Simulation summary

formula & space group & case & method & remark & calculated bandgap energy [eV] & expt. \\
\hline
CuAu-I ordered InGaAs2 & P-4m2 & at 6 GPa & AM05 & - & 0.35 & Ga0.5In0.5As (alloy, F-43m): band gap 0.72 eV (polycrystal, 300 K, direct, n = 5e16 to 2.5e18 cm-3, photoconductivity) \\
Cd2Co3O5 & I-4m2 & - & DFT (PBEsol) & - & 0.00 & - \\
HfZr2Ti3N6 & Cm & +3% biaxial strain in the (001) plane, other dimensions held & optB88-vdW & - & 0.00 & - \\
FeI3O9 & P63 & - & DFT (PBE) & not the ground state; doubtful & 0.87 & band gap 2.1 eV (powder, optical absorption) \\
Zr2IrAuSn2 & R3m & - & GW (G₀W₀@PBE) & - & 1.40 & - \\
Hg2GeSe4 & I-4 & +1% biaxial strain in the (100) plane & DFT-LDA & - & 0.32 & unstrained Hg2GeSe4 (I-4): band gap 1.17 eV (powder, UV-vis diffuse reflectance) \\
Rb8GaNbO8 & P-1 & on the lattice of K8GaNbO8 & DFT-LDA & doubtful: it relaxed to a cell whose proportions differ from the given one's by over 8% & 0.00 & - \\
LiAgTaNbO6 & C2 & - & GW (G₀W₀@PBE) & - & 4.05 & - \\
Ga3N2As & P3m1 & - & TPSS & - & 0.00 & - \\
Mg2SSe & P-4m2 & - & hybrid DFT (HSE06) & - & 3.85 & - \\
W4S3Se5 & Cm & -1.5% uniaxial strain along [010] & DFT-LDA & - & 0.78 & - \\
ζ′-Au5Sn & - & - & DFT-LDA & - & 0.00 & band gap 0 eV (a metal, no gap) \\